Simulation summary

| formula | symmetry | system | theory | result | observed |
|---|---|---|---|---|---|
| rhombohedral tetraaluminium tricarbide | - | - | PBE+D3(BJ) | calculated Eg^dir 2.066 eV | - |
| TiCd | P4/nmm | biaxially strained by +3% in the (001) plane | vdW-DF-C09 | density of states within about 0.2 eV of the Fermi energy 0.776 states/eV per atom; mean carrier speed at the Fermi energy 3.034 10⁵ m/s; mean in-plane normal stress in the tension-positive convention 3.274 GPa | - |
| SrSi (strontium monosilicide) | Cmcm | - | GGA-PBEsol | electron-phonon resistivity at 300 K 38 uOhm cm | - |
| half-Heusler ScPdSb | F-43m | - | GGA-PBEsol | calculated band gap Eg 0.3 eV | band gap 0.23 eV |